{"compound": "zinc-blende MgO", "method": "PET-OMat-S (machine-learned potential)", "longitudinal wave speed cL in a polycrystal [km/s]": 8.214, "polycrystalline shear wave velocity [km/s]": 4.400, "Debye temperature from elastic constants [K]": 634.0, "measured": "MgO (Fm-3m): longitudinal speed of sound = 9.771 km/s (polycrystal, 99.95% dense, 295 K, ultrasonic interferometry); MgO (periclase, Fm-3m): Debye temperature = 946 K (single crystal); MgO (rock salt, Fm-3m): transverse speed of sound = 6.046 km/s (298 K, Hill average from single-crystal constants, ultrasonic pulse)"}